Calculated properties

Crystal & Symmetry & System & Method & Remark & Result & measured \\
\hline
HfTaSe$_{4}$ & C2/m & - & optB88-vdW & - & density of states within about 0.4 eV of the Fermi energy 0.366 states/eV per atom & - \\
monoclinic wolframite-type copper tungstate & - & +3% biaxial strain in the (010) plane, other dimensions held & LDA & not the ground state & density of states within about 0.4 eV of the Fermi energy 0.307 states/eV per atom; DOS spin polarization near E$_{F}$ -19.76 %; maximum atom-resolved spin moment 0.513 Bohr magnetons & unstrained CuWO4 (triclinic cuproscheelite, P-1): ordered moment 0.67 μB (for Cu) \\